Computed values

Crystal; Space group; System; measured; Method; Result
rhombohedral Ga2BaLi2Ge2(11-26); R-3m; -; -; DFT (r2SCAN); electron work function 3.53 eV
triclinic TiZrCa2Ge2O10; P-1; -; -; G0W0@r²SCAN; calculated direct–fundamental quasiparticle gap difference (G₀W₀, electron–hole interaction neglected) 0.09 eV
tetragonal CrSrF4; I4/mcm; element: Cr; -; r²SCAN+U+V (U and V by linear response); largest magnetic moment on any atom calculated with r2SCAN+U+V 3.11 μ_B
rhombohedral CoNi5S8; R-3m; -; -; DFT (r2SCAN); bulk modulus B 129 GPa
monoclinic SrH2O; P21/m; -; -; DFT (r2SCAN); bulk modulus B 34 GPa
TmMn4Si2; P42/mnm; -; -; DFT (r2SCAN); bulk modulus B 81 GPa
alpha-beryllium nitride; -; -; Be3N2 (Ia-3): band gap 3.8 eV (film, ellipsometry); GW (G0W0@r²SCAN); calculated Eg 5.41 eV
rhombohedral InGeSe3; R-3; -; -; derived from G0W0@HSE06; Eg(G0W0) − Eg(HSE06) 0.33 eV
orthorhombic CuY2O4; Cmce; -; -; r²SCAN+U; E_form -3.04 eV atom⁻¹
AlTa4C3 MAX phase; -; -; bulk modulus 261 GPa (powder, anvil cell compression); OFR2; bulk modulus B 247 GPa
PrMnCoSi2; I-4m2; -; -; DFT (r2SCAN); V/N 16.7 Å^3/atom
hexagonal BN (boron nitride); P63/mmc; -; -; derived from diffusion Monte Carlo on cohesion (with LDA's fixed nodes) and from the RPA on formation and cohesion (on r²SCAN's orbitals); RPA underestimate of E_coh 0.37 eV atom⁻¹
α-molybdenum disilicide; -; temperature: 300; -; Boltzmann equation in r²SCAN; "mean relative spectral width of the phonon modes at room temperature from Boltzmann transport theory at the r²SCAN level 0.20 %; proportion of κL due to wave-like phonon tunnelling at room temperature (Boltzmann equation, r2SCAN) 0.00 %"
hexagonal Te2Se; P63mc; -; -; hybrid DFT (HSE06); calculated min. direct gap 0.66 eV
rhombohedral In3YSe6; R3; -; -; hybrid DFT (HSE06); calculated min. direct gap 1.19 eV
monoclinic Pd2P2O7 (palladium pyrophosphate); C2/c; -; -; G0W0@HSE06; "minimum direct energy gap Eg from HSE06-based G₀W₀ 4.37 eV; G0W0 offset of the lowest direct gap above the band gap (HSE06 starting point) 0.09 eV"